Within PBEsol0, GaAs (gallium arsenide) (P63mc) (at the lattice parameters of InAs) is found to have a computed direct band gap of 0.506 eV. In experiments on unstrained GaAs (F-43m), the band gap is 1.42 eV (300 K, bulk).
Within DFT-PBEsol, BaPbAsI (Pmm2) (remark: doubtful: the gap is so narrow that the bands may be crossed or inverted) is found to have a computed direct band gap of 0.624 eV.
h-boron nitride (P63/mmc) was studied in DFT-HSE06, where its computed direct band gap equals 4.853 eV. When BN (hexagonal (h-BN), P63/mmc) is measured, the smallest direct gap is 6.4 eV (film, 300 K, photocurrent spectroscopy).
Within HSE06@PBE, LiNbS3 (R3c) is found to have a computed direct band gap of 1.517 eV.
ordered In0.5Ga0.25Al0.25Sb0.25As0.75 (Pmm2) (+2% strain along [010], no Poisson relaxation) was studied in vdW-DF-cx (remark: doubtful: the gap is so narrow that the bands may be crossed or inverted), where its computed direct band gap equals 0.100 eV.
ordered Mg0.5Zn0.5Sn2O5 (Amm2) (biaxially strained by +1% in the (001) plane) was studied in DFT-PBEsol, where its computed direct band gap equals 1.432 eV.
ZnGeN2 (zinc germanium nitride) (R3m) (biaxially strained by +1.6% in the (0001) plane) was studied in PBEsol0, where its computed direct band gap equals 1.102 eV. Experimentally, ZnGeN2 (Pna21) has a band gap of 3.4 eV (vapor-liquid-solid grown, photoluminescence).
Ba2MgBr6 (P-3m1) was studied in HSE06@PBE, where its computed direct band gap equals 4.393 eV.